Calculated properties

SrCaSn2O6 [Fm-3m]
functional: B3LYP
calculated band gap: 3.05 eV

tetragonal FeCu(110) surface [P4/mmm, No. 123], 5.2 Å film
functional: DFT-PBEsol
calculated band gap: 0.00 eV

GeSi5 [Pm]
functional: DFT-PBEsol
calculated band gap: 0.35 eV

GaSe [P63/mmc], (11-20) surface, 7.7 Å film
functional: DFT-PBE
calculated band gap: 0.66 eV
experimental value: bulk GaSe (P-6m2): band gap 2.0 eV (300 K)

Cu [Fm-3m], (111) surface, 22.6 Å film
functional: DFT-PBE
calculated band gap: 0.00 eV
experimental value: bulk Cu (Fm-3m): band gap 0 eV (a metal, no gap)

triclinic Zn₂CdSSe₂ [P1, No. 1]
functional: DFT-PBEsol
calculated band gap: 1.10 eV

HfSeS [Cm]
functional: PBE+D3(BJ)
calculated band gap: 0.54 eV

Sb4Se3Te3 [Cm]
functional: DFT (LDA)
calculated band gap: 0.19 eV
experimental value: Sb2Se1.5Te1.5 (alloy): optical gap 0.09 eV (optical properties)